* RuLa₃ (Pnma, orthorhombic), ruthenium-site osmium (OsRu), 1 in 8: HSE06 (remark: doubtful: the cell isn't fully relaxed) energy of substitution 0.6 eV
* In₂Ni₆N(1 1 1) surface (Fm3̄m, cubic), 17.3 Å film: PBEsol DOS within ~0.2 eV of EF 0.727 states/eV per atom
* Ga3Al2BAs6 (P3m1): M06-HF computed largest energy gap near the Fermi level 5.228 eV, computed highest occupied to lowest unoccupied eigenvalue gap 5.228 eV
* NbPd (C2/m): PBEsol compression modulus 202 GPa
* Ir₂Nb₂Ca (I4/mmm, tetragonal), niobium-site tantalum (TaNb), 1 in 10: PBEsol DOS within ~0.4 eV of EF 0.524 states/eV per atom
* Al₃In₂As₅(0 1 0) surface (Cm, monoclinic), 8.3 Å film: PET-MAD-S 1.6 (machine-learned potential) surface energy per unit area 0.7 J m-2
* Ba₂In₂O₅ (barium indate) (Pmm2, orthorhombic), indium-site cadmium (CdIn) (6-fold site), 12.5% Cd: r2SCANh (remark: doubtful: the k-mesh, or the interpolation on it, may be too coarse) computed largest energy gap near the Fermi level 0.937 eV, cell spin magnetic moment 0.500 Bohr magnetons, maximum local spin moment 0.093 Bohr magnetons; vs experiment: Ba2In2O5 (Ima2): optical gap = 2.94 eV (at an unstated temperature, by diffuse reflectance spectroscopy, on a polycrystal)
* Sn₃PbTe₂Se₂ (Cmmm, orthorhombic): PBEsol volumetric mass density 6.883 g/cm³, average nearest-neighbor distance 3.068 Å, cell parameter a 8.749 Å, unit-cell edge length b 12.33 Å, unit-cell edge length c 4.367 Å, mean nearest-neighbour (NN) distance of tellurium for a coordination number of 6 3.088 Å
* Al₃Ni₇(0 1 0) surface (C2/m, monoclinic), 3.6 Å film: r2SCAN workfunction 4.7 eV
* ZrTiSnS6, Sb substituting for S (site 1 of 2) in a sheet, 1 in 24: PBEsol (remark: doubtful) workfunction 5.7 eV
* BiSc₂Se(101̄0) surface (R3̄m, rhombohedral), 3.4 Å film: PBEsol workfunction 4.0 eV
* W₅V₄(0 0 1) surface (C2/m, monoclinic), 19.5 Å film: r2SCAN+rVV10 (remark: doubtful: it includes the strain energy of another functional's geometry) surface energy per unit area 4.2 J m-2
* VZrHfS₆ (P312, trigonal), two-dimensional (2D) nanosheet, 1 layer: HSE06+D3(BJ) net magnetic moment μ 0.1 μ_B/atom
* GaBaBO₃F₂ (P6₃/m, hexagonal), gallium-site cadmium (CdGa), 1 in 6: r2SCAN cell parameter a 4.922 Å, unit-cell edge length c 9.646 Å, mean distance between the dopant and its 5 nearest neighbours 2.157 Å, per-atom volume change ΔV/V0 1.897 %
* In₆Pt₄Ba (I4̄2m, tetragonal): HISS DOS within ~0.4 eV of EF 0.282 states/eV per atom
* AlZn₂La₃(1 1 0) surface (P4/mmm, tetragonal), 7.8 Å film: BEEF-vdW workfunction 3.3 eV
* ScMg₄Se₅ (I4/mmm, tetragonal): PET-OMat-S (machine-learned potential) C44 33.33 GPa, Poisson's ratio (Voigt–Reuss–Hill average) 0.246, aggregate compressional wave velocity VP 5.185 km/s, aggregate shear-wave velocity VS 3.011 km/s, ΘD (elastic) 360.8 K
* BiIn2Sb3Te9 (Cm), sheet, 1 layer: HSE06+D3 computed band gap 0.6 eV
* Rh4PtGa5 (P4/mmm), (110) surface, 6.2 Å film: LDA workfunction 4.9 eV
* InBi (P-6m2), Sn substituting for In, 1 in 18: r2SCAN cell parameter a 3.462 Å, unit-cell edge length c 5.748 Å, mean distance between the dopant and its 12 nearest neighbours 3.428 Å, per-atom volume change ΔV/V0 1.152 %
* Fe₃MoHf₂ (R3̄m, rhombohedral), neutral molybdenum-on-hafnium antisite (MoHf), 24-atom cell, from the pure elements: r2SCAN (remark: not the ground state) E_f 1.3 eV
* Ti4InN2S (P-6m2), neutral Ti vacancy (site 2 of 2), 32-atom cell, from the pure elements: r2SCAN+rVV10 E_f 3.0 eV
* Hg₄CdSe₃Te₂(1 0 0) surface (Imm2, orthorhombic), 8.9 Å film: PBEsol surface energy per unit area 0.2 J m-2
* CuZr₄N₂ (P2₁/m, monoclinic), neutral missing zirconium atom (VZr) (3-fold site), 28-atom cell, from the pure elements: N12 (remark: doubtful: it includes the strain energy of another functional's geometry) E_f 4.0 eV
* CaWO4 (I41/a), Sc substituting for Ca, 1 in 8: LDA (remark: doubtful: it includes the strain energy of another functional's geometry) energy of substitution 0.7 eV
* AgNiMg₂ (P4/mmm, tetragonal): PET-OMat-S (machine-learned potential) lowest zone-center optical phonon frequency (negative if imaginary) 107.9 cm⁻¹
* CoTi₃Si₂ (Pnnm, orthorhombic): AM05 computed band gap 0.0 eV
* CaBaC₂O₆(0 1 0) surface (P2₁/m, monoclinic), 7.8 Å film: HSE06 electron affinity 1.5 eV
* Gd2CuO4 (Cmce): HSE12s maximum local spin moment 6.940 Bohr magnetons
* Sn₂Ca₂AsP(1 1 0) surface (P4mm, tetragonal), 11.8 Å film: HSE06 DOS within ~0.2 eV of EF 0.215 states/eV per atom
* Mg₂SiO₄ (magnesium orthosilicate) (Fddd, orthorhombic), (0 1 0) facet, 9.3 Å film: PBEsol surface energy per unit area 0.9 J m-2
* Zn₅Se₂Te₃(1 0 0) surface (Imm2, orthorhombic), 4.2 Å film: HSE06 average nearest-neighbor distance 2.468 Å, slab thickness between the outermost nuclei 2.853 Å, minimum atomic pair distance r_min 2.383 Å